DFT results

hexagonal Ta₂WNbP₄ (P6̄m2, No. 187) by SevenNet-l3i5 (machine-learned potential) -> volume per atom 15.6 Å3/atom
triclinic CdHg₅S₂Se₄ (P1, No. 1) by PET-MAD-S 1.6 (machine-learned potential) -> volume per atom 28.4 Å3/atom
monoclinic MgBeCd₄Se₂Te₄ (C2, No. 5), +1% [010] uniaxial strain by BEEF-vdW -> volume per atom 31.7 Å3/atom
rhombohedral BaIrF₆ (R3̄m, No. 166), (112̄0) plane strained biaxially by +0.75% by DFT (r2SCAN) -> volume per atom 14.8 Å3/atom; vs experiment: unstrained BaIrF6 (R-3): volume 14.38 Å³/atom (293 K, diffraction)
tetragonal Sr₂HgP₂ (I4/mmm, No. 139) by hybrid DFT (HSE06) -> volume per atom 31.3 Å3/atom
tetragonal Be₂SSe (P4̄m2, No. 115), at 4 GPa by DFT-PBEsol -> volume per atom 14.9 Å3/atom
rhombohedral Mg₃Cu₃Ge (R3̄m, No. 166) by mBEEF -> volume per atom 16.3 Å3/atom
tetragonal LiCuIn₂Te₄ (I4̄, No. 82) by PET-OMat-S (machine-learned potential) -> volume per atom 32.4 Å3/atom
YCuPdIn (F-43m) by BEEF-vdW -> volume per atom 19.6 Å3/atom
cubic NaMgHgSb (F4̄3m, No. 216) by PET-OMAD-S (machine-learned potential) -> volume per atom 23.4 Å3/atom
Hg4Zn3Se2Te5 (R3m), +1.6% biaxial strain in the (11-20) plane by DFT-PBEsol -> volume per atom 30.5 Å3/atom
tetragonal HfZrRu₂Sb₂ (P4̄m2, No. 115), +2.4% [110] uniaxial strain by DFT (r2SCAN) -> volume per atom 21.0 Å3/atom
tetragonal K₂AuCl₄ (P4/mmm, No. 123) by DFT-PBEsol -> volume per atom 28.9 Å3/atom
cubic Mg₂Sc₆NO (Fm3̄m, No. 225) by hybrid DFT (HSE06) -> volume per atom 18.1 Å3/atom
monoclinic Ga₃AlSeS₅ (Cm, No. 8) by DFT-PBEsol -> volume per atom 21.8 Å3/atom
Ge5SSe3Te (I4mm) by hybrid DFT (HSE06) -> volume per atom 23.3 Å3/atom